DFT results

ReSnTe4 in P-6m2 | optB88-vdW | volume per atom: 30 Å³ per atom
MoN2Ru in R-3m, at 8 GPa | r2SCAN | volume per atom: 10 Å³ per atom
Ca2LaFeO6 in R-3, on the lattice of Sr2LaFeO6 | PBEsol+U | magnetization M: 0.3 μB per atom
Cd4SeTe3 in Cm, -2.4% biaxial strain in the (100) plane | HSE06@PBE | calculated Eg (direct): 1.085 eV
S2Se2TiZr in Pm | PBE+D3(BJ) | E_f: -1.4 eV/atom
rock-salt AgBr, at 6 GPa | HSE06@PBE | calculated electronic band gap: 1.9 eV [experiment: AgBr (Fm-3m) at ambient pressure: band gap 2.5 eV (powder, UV-vis diffuse reflectance)]
HfPtS4 in P2/m, +1.5% biaxial strain in the (100) plane | optB88-vdW | volume per atom: 21 Å³ per atom
RuSiV in P-62m | PW91 (remark: doubtful: it includes the strain energy of another functional's geometry) | E_f: -0.4 eV/atom
GeHfN8Si2Zr2 in Cm | PBEsol | avg. NN distance at the Zr site (6 neighbors): 2.195 Å
Ge4SSnTe4 in R3m, -1.5% biaxial strain in the (11-20) plane | rev-vdW-DF2 | calculated electronic band gap: 0.4 eV
CoMnP in Pnma | LDA | magnetization M: 1.0 μB per atom [experiment: net moment 1.01 μB/atom (from the magnetisation)]
Al3As2P in P3m1 | GFN1-xTB (tight binding) | elastic stiffness constant C44: 26.49 GPa | Poisson's ratio νH in the Hill approximation: 0.303 | Vickers hardness HV from an empirical formula: 4.690 GPa | polycrystalline longitudinal sound velocity: 5.710 km s⁻¹ | transverse elastic wave velocity in the polycrystal: 3.037 km s⁻¹ | Debye temperature from elastic constants: 363.3 K
BiSbSTe2, sheet | PBE (remark: doubtful) | electron affinity: 4.1 eV
Co6Pd in C2/m, +1.2% biaxial strain in the (001) plane | PBEsol | volume per atom: 11 Å³ per atom
BN in F-43m, -1.2% uniaxial strain along [110] | r2SCAN | min. optical phonon freq. at Γ (imag. as negative): 1040 cm^-1 | direction-averaged optical dielectric constant: 4.449 [experiment: unstrained BN (zincblende, F-43m): electronic permittivity 4.5]
AlGaInO6Sc in Cm, +0.75% biaxial strain in the (001) plane | PBEsol | CBM effective mass: 0.32 m_0